{"formula": "tetrairon mononitride", "sg": "Pm3̄m, No. 221", "xc": "DFT (LDA)", "density of states within about 0.2 eV of the Fermi level [states/eV per atom]": 1.115, "spin polarisation near the Fermi level [%]": 11.17, "largest spin moment on one atom [μB]": 2.888, "measured": "ordered moment = 2 μB (for Fe, face-centre site next to N, approximate)"}
{"formula": "ScB₃N₄", "sg": "Imm2, No. 44", "case": "on the lattice of AlB3N4", "xc": "rev-vdW-DF2", "density of states within about 0.2 eV of the Fermi level [states/eV per atom]": 0.194}
{"formula": "In5P4As", "sg": "Imm2", "case": "-1.5% uniaxial strain along [010]", "xc": "SevenNet-l3i5 (machine-learned potential)", "energy relative to the unstrained cell [meV/atom]": 1.675, "uniaxial stress, positive in tension [GPa]": -1.330}
{"formula": "BaTiO3", "sg": "Amm2", "xc": "DFT-PBEsol", "volume [Å³/atom]": 12.8, "measured": "volume = 12.87 Å³/atom (diffraction)"}
{"formula": "Cu₃Zn₅O₈", "sg": "Amm2, No. 38", "xc": "MACE-MPA-0 (machine-learned potential)", "bulk modulus [GPa]": 123}
{"formula": "ZrNbO4", "sg": "P-4m2", "xc": "MACE-MPA-0 (machine-learned potential)", "remark": "without LO-TO splitting", "highest zone-center phonon [cm-1]": 566}
{"formula": "Ba₂HfZrO₆", "sg": "P4/mmm, No. 123", "case": "+3% uniaxial strain along [100]", "xc": "DFT-PBE", "volume [Å³/atom]": 15.3}
{"formula": "aluminum orthotantalate", "sg": "I4₁/amd, No. 141", "xc": "DFT-PBEsol", "lattice constant a [Å]": 6.398, "lattice constant c [Å]": 6.199, "density [g/cm³]": 7.118, "mean distance to the nearest neighbour [Å]": 1.779, "measured": "AlTaO4 (alumotantite, Pbcn): density = 7.47 g/cm³"}
{"formula": "Ge7Si", "sg": "P3m1", "xc": "DFT (LDA)", "remark": "without LO-TO splitting", "highest zone-center phonon [cm-1]": 399}
{"formula": "ZrTi₂NiSi₄", "sg": "Pmm2, No. 25", "xc": "DFT-PBEsol", "calculated band gap [eV]": 0.00}
{"formula": "Pr2CN2O2", "sg": "P-3m1", "case": "+1.5% uniaxial strain along [11-20], other dimensions held", "xc": "DFT-PBEsol", "magnetic moment [μB/atom]": 0.57}
{"formula": "Ru₃Pt", "sg": "Pm3̄m, No. 221", "case": "on the lattice of Fe3Pt", "xc": "DFT-PBEsol", "mean distance to the nearest neighbour [Å]": 2.607, "mean distance from the Ru site to its 12 nearest neighbours [Å]": 2.607}
{"formula": "Ca₂Bi", "sg": "I4/mmm, No. 139", "xc": "PET-MAD-S 1.6 (machine-learned potential)", "volume [Å³/atom]": 32.9, "measured": "volume = 30.71 Å³/atom (diffraction)"}
{"formula": "hcp Ag", "sg": "P63/mmc", "xc": "DFT (LDA)", "lowest optical phonon at the zone centre (negative if imaginary) [cm⁻¹]": 75.40}
{"formula": "Na₂Mg₂CTe", "sg": "Pmm2, No. 25", "xc": "DFT-r2SCAN", "remark": "doubtful: it includes the strain energy of another functional's geometry", "formation energy [eV/atom]": -0.05}
{"formula": "K₃Re₂OBr₁₀", "sg": "I4/mmm, No. 139", "xc": "LAK", "calculated band gap [eV]": 0.00}
{"formula": "TlAlCO", "sg": "P6₃mc, No. 186", "xc": "DFT-PBEsol", "lowest optical phonon at the zone centre (negative if imaginary) [cm⁻¹]": 29.27}
{"formula": "YSc₃In₂N₆", "sg": "Cm, No. 8", "case": "-0.75% uniaxial strain along [100]", "xc": "DFT-PBE", "remark": "doubtful", "hole mass (harmonic mean over directions) [m_e]": 0.485}
{"formula": "Ba₂SrZr₂SnO₉", "sg": "P3m1, No. 156", "case": "at 12 GPa", "xc": "DFT-PBE", "volume [Å³/atom]": 13.8}
{"formula": "ordered W₀.₅Mo₀.₅Te₂", "case": "2D form", "xc": "DFT-PBE", "mean in-plane Young's modulus of the sheet [N/m]": 82.91}
{"formula": "MnFeGa₂", "sg": "P4/mmm, No. 123", "xc": "MS2", "magnetic moment [μB/atom]": 1.11}
{"formula": "wurtzite copper monochloride", "xc": "r²SCANh", "calculated band gap [eV]": 1.87, "measured": "CuCl (F-43m): band gap = 3.4 eV (direct)"}
{"formula": "Nb₃TiO₈", "sg": "P4̄3m, No. 215", "xc": "rSCAN", "calculated band gap [eV]": 0.00}
{"formula": "SnGe₂STe₂", "sg": "Cm, No. 8", "xc": "DFT-PBE", "calculated band gap [eV]": 0.60}
{"formula": "Ag3Cd", "sg": "P63/mmc", "case": "+1% uniaxial strain along [11-20]", "xc": "PET-OMat-S (machine-learned potential)", "volume [Å³/atom]": 18.6}
{"formula": "willemite-II trisilicon tetranitride", "case": "+3% biaxial strain in the (001) plane", "xc": "vdW-DF-C09", "calculated band gap [eV]": 3.61, "measured": "unstrained Si3N4 (amorphous): band gap = 5.0 eV (approximate value)"}
{"formula": "NbW₂S₅Se", "case": "2D form, +3% uniaxial strain along a shortest lattice vector", "xc": "DFT-PBE", "lattice constant a [Å]": 3.371, "lattice constant b [Å]": 16.88, "mean distance to the nearest neighbour [Å]": 2.435, "height between the outermost atoms [Å]": 3.270, "shortest distance from S to its first shell of neighbours [Å]": 2.401, "longest distance from S to its first shell of neighbours [Å]": 2.475}
{"formula": "ThAu₂", "sg": "P6/mmm, No. 191", "xc": "DFT-r2SCAN", "lowest optical phonon at the zone centre (negative if imaginary) [cm⁻¹]": 61.33}
{"formula": "TiVO₄", "sg": "I4̄m2, No. 119", "case": "started as Pmn21", "xc": "DFT-PBEsol", "volume [Å³/atom]": 10.9}
{"formula": "RbKVF₅", "sg": "C2/m, No. 12", "xc": "PBE+U", "largest spin moment on one atom [μB]": 1.890}
{"formula": "Si₂GeO₆", "sg": "C222, No. 21", "case": "-2% biaxial strain in the (010) plane", "xc": "rigid-ion Morse (force field)", "volume [Å³/atom]": 14.6}
{"formula": "WMoN2", "sg": "P-3m1", "xc": "DFT-PBE", "density of states within about 0.2 eV of the Fermi level [states/eV per atom]": 0.441, "mean Fermi velocity [10⁵ m/s]": 7.306}